{"compound": "GaAl3O6", "space_group": "R3, #146", "system": "under biaxial strain of +0.75% in the (11-20) plane", "method": "GGA-PBEsol", "average volume per atom [Å³ per atom]": 9}
{"compound": "HfZrGe2O8", "space_group": "I-4, #82", "system": "under biaxial strain of +1.6% in the (001) plane", "method": "GGA-PBE", "average volume per atom [Å³ per atom]": 11}
{"compound": "MoSSe", "space_group": "P-6m2, #187", "system": "under an applied pressure of 1 GPa", "method": "PET-OMAD-S+D3(BJ) (machine-learned potential)", "average volume per atom [Å³ per atom]": 17}
{"compound": "In2AlGaO6", "space_group": "R3, #146", "system": "under biaxial strain of -2% in the (0001) plane", "method": "GGA-PBE", "calculated bandgap [eV]": 2.1}
{"compound": "NaLiNbO2", "space_group": "Cm, #8", "method": "GGA-PBE", "average volume per atom [Å³ per atom]": 13}
{"compound": "bismuth oxysulphide", "space_group": "I4/mmm, #139", "method": "GGA-PBE", "average volume per atom [Å³ per atom]": 19}
{"compound": "K2CaH2Cl2", "space_group": "P4/mmm, #123", "method": "PBE+D3(BJ)", "ρ [g/cm^3]": 1.753, "average nearest-neighbor distance [Å]": 2.619, "cell length a [Å]": 4.407, "average distance from the Cl site to its first coordination shell [Å]": 2.726}
{"compound": "Ga4Se3S", "system": "2D slab, both in-plane lattice constants changed by -1%", "method": "HSEsol", "calculated bandgap [eV]": 3.2}
{"compound": "TaNbN2", "space_group": "Pmm2, #25", "method": "TPSS", "calculated bandgap [eV]": 0.0}
{"compound": "galena (lead monosulfide)", "space_group": "Fm-3m, #225", "system": "uniaxial strain ε = +2.4% along [001]", "method": "PET-MAD-S 1.6 (machine-learned potential)", "average volume per atom [Å³ per atom]": 27, "observed": "unstrained PbS (Fm-3m): volume 26.15 Å³/atom (diffraction)"}
{"compound": "MnSnO3", "space_group": "R3c", "method": "GGA-PBEsol", "maximum site-projected spin moment [μ_B]": 3.894}
{"compound": "WMo3N2", "space_group": "Imm2, #44", "system": "under biaxial strain of -1.6% in the (100) plane", "method": "PET-OMat-S (machine-learned potential)", "strain-induced change in total energy [meV atom⁻¹]": 13.54, "avg. in-plane stress (+ = tension) [GPa]": -11.52}
{"compound": "MoRuGe2", "space_group": "P2_1, #4", "method": "PET-OMAD-S (machine-learned potential)", "average volume per atom [Å³ per atom]": 15}
{"compound": "scandium orthoniobate", "space_group": "P-4m2, #115", "method": "PW91", "calculated minimum direct energy gap [eV]": 2.145, "observed": "ScNbO4 (monoclinic wolframite-type, P2/c): band gap 4.8 eV (powder, UV-vis diffuse reflectance)"}
{"compound": "sphalerite zinc monoselenide", "system": "under biaxial strain of -2.25% in the (110) plane", "method": "GGA-PBEsol", "ρ [g/cm^3]": 5.495, "average nearest-neighbor distance [Å]": 2.412, "min. Se–1NN distance [Å]": 2.412, "maximum distance from Se to its first-shell neighbors [Å]": 2.429, "strain along the (110) plane normal [%]": 1.883, "observed": "unstrained ZnSe (zincblende, F-43m): density 5.27 g/cm³"}
{"compound": "RuNb2WC4", "space_group": "Pmm2, #25", "method": "SCAN", "remark": "doubtful: it includes the strain energy of another functional's geometry", "E_f [eV per atom]": -0.1}